Q: What does mBEEF give for In$_{6}$AlP$_{3}$As$_{4}$ (space group R3m, no. 160)?
A: The volume is 21.1 Å³/atom.

Task: estimate the r²SCAN result for PbTl$_{2}$Se$_{2}$O$_{8}$ (space group R-3m, no. 166).
Answer: volume 16.5 Å³/atom

Task: estimate the MGGAC result for FeMnPt$_{3}$Ni (space group P4mm, no. 99) (at 2 GPa) (remark: not the ground state).
Answer: net magnetization 1.58 Bohr magnetons per atom

Task: estimate the PET-OMat-S (machine-learned potential) result for Zr6PdSe2 (space group P-62m).
Answer: bulk modulus K 112 GPa

Q: What does HSE06 give for BaCa$_{2}$Sn$_{4}$ (space group Immm, no. 71)?
A: The θ$_{D}$ from elastic constants is 203.1 K.

Q: What does r²SCAN give for AuPd$_{4}$In (space group Cmmm, no. 65)?
A: The cell length a is 4.181 Å, the lattice constant b is 11.09 Å, the unit-cell parameter c is 4.157 Å, the theoretical density is 12.70 g/cc and the average nearest-neighbour interatomic distance is 2.777 Å.

Task: estimate the PBEsol result for ordered Hf$_{0.5}$Ti$_{0.5}$O$_{2}$ (space group Pmmn, no. 59).
Answer: average electron effective mass 0.91 m₀

Task: estimate the WC result for MnCoZn$_{2}$ (space group I4/mmm, no. 139) (at 3 GPa).
Answer: density of states within about 0.2 eV of the Fermi energy 0.562 states/eV per atom, mean carrier speed at the Fermi energy 4.213 10⁵ m/s, degree of spin polarisation around E$_{F}$ -37.49 % and largest local magnetic moment (spin contribution) 3.117 μ_B

Task: estimate the HSEsol result for Li2Ba2SbBi (space group P-6m2).
Answer: calculated electronic band gap 1.14 eV

Task: estimate the PBEsol result for Sn$_{2}$TiO$_{4}$ (space group P4$_{2}$/mbc, no. 135) (+3% biaxial strain in the (001) plane).
Answer: calculated lowest direct bandgap 1.199 eV
Experimentally, Sn2TiO4 (P42/mbc) has an optical gap of 1.5 eV (roughly, the onset of the photovoltage, at an unstated temperature, by surface photovoltage spectroscopy, on a powder).

Task: estimate the r²SCAN result for NbMoCo10 (space group P312) (at 1.5 GPa).
Answer: net magnetization 1.16 Bohr magnetons per atom

Task: estimate the MACE-MPA-0 (machine-learned potential) result for ScTaFeGe$_{2}$ (space group C2/m, no. 12).
Answer: formation energy from the elements -0.46 eV per atom

Q: What does PBEsol give for Ga2CuAgO4 (space group P-6m2) (remark: without LO-TO splitting)?
A: The maximum zone-center phonon frequency (no LO-TO splitting) is 725 cm-1.

Q: What does r²SCAN give for SrZn$_{2}$Ga$_{2}$ (space group P4/nmm, no. 129)?
A: The formation energy from the elements is -0.40 eV per atom.

Q: What does rVV10 give for CBr3F3Si (space group C2/m)?
A: The average electron effective mass is 1.41 m₀.

Q: What does PET-OMat-S (machine-learned potential) give for Zr$_{2}$PdSi$_{2}$ (space group Immm, no. 71)?
A: The lowest zone-centre optic mode frequency (negative when imaginary) is 117.2 cm-1.

Q: What does HSE06 give for NiAs-type BeSe (at 4 GPa)?
A: The change in cell volume is -3.782 %.

Q: What does r²SCAN give for CuBiO$_{2}$ (space group P6$_{3}$/mmc, no. 194)?
A: The average electron effective mass is 0.42 m₀.

Q: What does HSE06+D3(BJ) give for C$_{10}$H$_{10}$Cl$_{4}$N$_{2}$Pt (space group C2/m, no. 12) (at 3 GPa)?
A: The calculated electronic band gap is 2.14 eV.

Q: What does optB88-vdW give for SnReTe$_{4}$ (space group P2/m, no. 10)?
A: The volume is 29.9 Å³/atom.

Q: What does r²SCAN give for Y$_{4}$Hf$_{3}$Zr$_{3}$O$_{18}$ (space group Cm, no. 8) (at 2.5 GPa)?
A: The calculated lowest direct bandgap is 3.449 eV.

Task: estimate the r²SCAN result for Pb$_{4}$SnS$_{2}$Se$_{3}$ (space group R-3m, no. 166) (+2% biaxial strain in the (0001) plane).
Answer: energy difference ΔE with respect to the unstrained lattice 5.197 meV per atom and average in-plane stress (σ$_{xx}$ + σ$_{yy}$)/2 (tensile > 0) 1.499 GPa

Task: estimate the PBEsol result for LuZn$_{2}$SbO$_{6}$ (space group R3, no. 146).
Answer: stiffness matrix element C13 109.3 GPa, stiffness matrix element C33 220.6 GPa, stiffness matrix element C44 70.34 GPa, VRH Poisson's ratio 0.315, polycrystalline longitudinal sound velocity 5.881 km/s and shear sound speed (polycrystalline) 3.054 km/s

Task: estimate the HSEsol result for GdCu$_{2}$ (space group Imma, no. 74) (+3% biaxial strain in the (001) plane, other dimensions held).
Answer: calculated electronic band gap 0.00 eV